formula; symmetry; system; functional; remark; result; measured
Rb2B2VO6; R-3m, rhombohedral; -; r²SCAN; -; calculated E_CBM − E_VBM over the mesh k-points only (may exceed the true Eg, taken as 0 if below 0.1 eV) 0.65 eV; -
Sc2InAlO6; R3, rhombohedral; ordered R3 structure with 54% unlike-atom pairs; GGA-PBE; doubtful: it includes the strain energy of another functional's geometry; total energy minus that of the R3 configuration in which 46% of pairs are unlike 4.258 meV per atom; -
Zr4Pb4C5Ge3; P3m1, trigonal; -; DFT-LDA; -; mean density of states in a window of roughly ±0.4 eV centred on EF 0.458 states/eV per atom; -
TaPtS4; -; two-dimensional (2D) nanosheet; RPBE+SOC; -; mean density of states in a window of roughly ±0.2 eV centred on EF 0.570 states/eV per atom; -
FeCo4; I4/mmm, tetragonal; under uniaxial strain of +2% in the [100] direction; LAK; -; "mean density of states in a window of roughly ±0.2 eV centred on EF 0.620 states/eV per atom; near-EF spin polarization -62.58 %; highest spin moment of any atom 2.848 Bohr magnetons"; -
GeTe (germanium telluride); -; two-dimensional (2D) nanosheet, biaxially strained in plane by +3%; HSE06@PBE; -; calculated Eg^dir 1.224 eV; -
Al3NP2; P3m1, trigonal; ε_biax = +3% in the (0001) plane; SevenNet-l3i5+D3(BJ) (machine-learned potential); without LO-TO splitting; highest optical phonon frequency at Γ 634 1/cm; -
Rb4CdAsP; R3m; -; GGA-PBEsol; without LO-TO splitting; highest optical phonon frequency at Γ 330 1/cm; -
Na2H2OTe; Pm, monoclinic; -; DFT-LDA; -; mean distance between the Te site and its first-shell neighbors 1.698 angstrom; -
W3Ti; R-3m, rhombohedral; -; GGA-PBEsol; -; calculated band gap Eg 0.00 eV; -
MgGe2Br6; P-3m1, trigonal; -; rVV10; without LO-TO splitting; highest optical phonon frequency at Γ 289 1/cm; -
CoPd2Ni; Cm, monoclinic; -; SevenNet-l3i5 (machine-learned potential); -; "Hill-averaged shear modulus GH 58.96 GPa; Hill-averaged Young's modulus 159.7 GPa; Poisson's ratio νH in the Hill approximation 0.354; longitudinal acoustic velocity (polycrystalline average) 5.041 km/s; speed of sound (shear waves, polycrystal) 2.397 km/s; θD from elastic constants 338.2 K"; -
ScTaO4 (scandium tantalate); Cmmm, orthorhombic; ε_biax = -3.6% in the (001) plane; PBE0; -; calculated Eg^dir 4.919 eV; -
D022 NbPd3; I4/mmm, tetragonal; ε_biax = +1.6% in the (100) plane; r²SCAN; -; V/N 15.5 Å³ per atom; unstrained NbPd3 (I4/mmm): volume 14.90 Å³/atom (diffraction)
trigonal Se; P3221; -1% uniaxial strain along [0001]; r2SCAN+rVV10; doubtful: it relaxed to a cell whose proportions differ from the given one's by over 8%; V/N 26.9 Å³ per atom; unstrained Se (P3221): volume 27.10 Å³/atom (diffraction)
PbHfO2F2; R3m, rhombohedral; -; GGA-PBEsol; doubtful; average electron effective mass 0.49 m_0; -
Mn2Co3O8; Cmce, orthorhombic; -; PBE+U; -; "unit-cell edge length a 5.701 angstrom; b lattice parameter 11.33 angstrom; c 8.333 angstrom"; -
TaVS5; Pm, monoclinic; -; GGA-PBE; -; mean distance between the S site and its first-shell neighbors 2.341 angstrom; -
ZnSe (zinc selenide); R3m, rhombohedral; ε_biax = +1.5% in the (0001) plane; r²SCAN; -; directional harmonic mean hole mass ⟨1/mh*⟩⁻¹ 0.302 m_0; unstrained ZnSe (zincblende, F-43m): hole mass 0.6 m_e
HfZrTi2Se8; Pmm2; -1% biaxial strain in the (001) plane; GFN1-xTB (tight binding); doubtful: it relaxed to a cell whose proportions differ from the given one's by over 8%; V/N 24.0 Å³ per atom; -
Sc2Ge2Te5; P-3m1; -2.4% biaxial strain in the (0001) plane; DFT-LDA; -; "E_strain 9.885 meV per atom; average in-plane stress (σxx + σyy)/2 (tensile > 0) -2.514 GPa"; -
AlRe3; R-3m; -; MACE-MPA-0 (machine-learned potential); -; "Hill-averaged shear modulus GH 71.68 GPa; Hill-averaged Young's modulus 200.2 GPa; elastic modulus C11 480.1 GPa; elastic modulus C12 281.5 GPa; elastic modulus C13 217.1 GPa; elastic modulus C33 508.8 GPa"; -
LaLuAl2O6; P4/mmm, tetragonal; -; GGA-PBEsol; -; average electron effective mass 0.51 m_0; -
PdNiGe2; Pmc21, orthorhombic; under uniaxial strain of -2.25% in the [010] direction; r²SCAN; -; mean density of states in a window of roughly ±0.2 eV centred on EF 0.231 states/eV per atom; -
Hf2ZrSe3Te3; P3m1, trigonal; -; PBE+D3(BJ); without LO-TO splitting; highest optical phonon frequency at Γ 245 1/cm; -
ZrS; P4/nmm; -; LDA (VWN); -; calculated band gap Eg 0.00 eV; ZrS (NaCl type, Fm-3m): band gap 0 eV (a metal, no gap)
Zn4S3Se; P3m1, trigonal; -; HSE06@PBE; -; calculated band gap Eg 2.71 eV; -
Gd2O3 (gadolinia); P-3m1, trigonal; fixed La2O3 cell; r²SCAN; -; highest spin moment of any atom 6.759 Bohr magnetons; -
BaV4Ag3O12; Im-3, cubic; -; r²SCAN; -; highest spin moment of any atom 0.600 Bohr magnetons; -
Co3Sn2S2; R-3m, rhombohedral; magnetic moments reversed on every other (0001) plane; r²SCAN; doubtful: it includes the strain energy of another functional's geometry; ΔE vs. the FM-initialized calculation 10.63 meV per Co atom; -
CrNbS4; P-6m2; +1% biaxial strain in the (0001) plane, other dimensions held; rev-vdW-DF2; doubtful; "mean density of states in a window of roughly ±0.2 eV centred on EF 0.513 states/eV per atom; E_strain 2.740 meV per atom; average in-plane stress (σxx + σyy)/2 (tensile > 0) 2.347 GPa"; -
WC-type tantalum nitride; -; -; PET-OMat-S (machine-learned potential); -; V/N 11.0 Å³ per atom; volume 10.78 Å³/atom (diffraction)